[r²SCAN+D4] Nd2Te3 [Pnma]: lattice constant a = 12.309 Å, lattice constant b = 4.419 Å, lattice constant c = 12.018 Å [expt.: a = 12.186, b = 4.387, c = 11.869 Å (153 K, diffraction, on the paper's own axes)]
[AM05] alpha-BeH2 [Ibam]: lattice constant a = 4.066 Å, lattice constant b = 8.832 Å, lattice constant c = 7.589 Å [expt.: a = 4.16, b = 9.082, c = 7.707 Å (diffraction, on the paper's own axes)]
[rev-vdW-DF2] almandine (Fe3Al2Si3O12): lattice constant a = 11.554 Å [expt.: a = 11.526 Å (almandine)]
[r²SCAN+rVV10] ICl [P2_1/c]: lattice constant a = 11.873 Å, lattice constant b = 4.282 Å, lattice constant c = 11.720 Å, cell angle β = 116.43 degrees
[revPBE] Rb2Cu2TiS4 [P4_2/mcm]: lattice constant a = 5.725 Å, lattice constant c = 13.704 Å [expt.: a = 5.605, c = 13.154 Å (153 K, X-ray diffraction)]
[BLYP] 2D layered perovskite Cs3Sb2I9: lattice constant a = 9.013 Å, lattice constant c = 11.305 Å [expt.: a = 8.42, c = 10.386 Å]
[DFT-HSE06] cubic double perovskite Ba2MgWO6: lattice constant a = 8.097 Å [expt.: a = 8.108 Å (diffraction)]
[r²SCAN+D3] PtCu3 [Pm-3m]: lattice constant a = 3.660 Å [expt.: a = 3.682 Å (ordered Cu3Au type)]